First-principles data

* chalcopyrite CuGaTe2 (space group I-42d): r2SCAN+D4 formation energy -0.33 eV per atom; vs experimental value: formation enthalpy = -168.2 kJ/mol, or -0.4358 eV/atom
* B11 AgZr (space group P4/nmm): MS2 formation energy -0.16 eV per atom
* hexagonal Laves phase Al$_2$Zr: PBE+D3 formation energy -0.56 eV per atom; vs experimental value: formation enthalpy = -162 kJ/mol (Knudsen effusion)
* rock-salt EuTe (space group Fm-3m): HSEsol formation energy -1.95 eV per atom; vs experimental value: formation enthalpy = -389.9 kJ/mol (rock-salt, 298 K)
* orthorhombic CaBr$_2$: revPBE+D3 formation energy -2.09 eV per atom; vs experimental value: formation enthalpy = -162.2 kcal/mol (298 K)
* ReK$_2$H$_9$ (space group P$\bar{6}$2m): HSE06, corrected for spin-orbit coupling formation energy -0.30 eV per atom
* InSmBa$_2$Se$_5$ (space group Cmc2$_1$): optB88-vdW formation energy -1.73 eV per atom
* diaspore (AlO$_2$H) (space group Pnma): vdW-DF3-opt2 formation energy -2.48 eV per atom; vs experimental value: formation enthalpy = -2004.1 kJ/mol for Al2O2(OH)2 (diaspore, 298 K)
* Pb$_2$Nb$_2$O$_{15}$Se$_4$ (space group C2/c): RPBE formation energy -1.34 eV per atom
* L12 Al$_3$Sc (space group Pm$\bar{3}$m): r2SCAN formation energy -0.49 eV per atom; vs experimental value: formation enthalpy = -174 kJ/mol (L12 ordered cubic, 300 K)
* cubic Laves phase Al$_2$Lu: BLYP formation energy -0.47 eV per atom
* rock-salt LaSe: r2SCAN formation energy -2.25 eV per atom; vs experimental value: formation enthalpy = -405 kJ/mol, or -2.099 eV/atom (cubic, 298 K)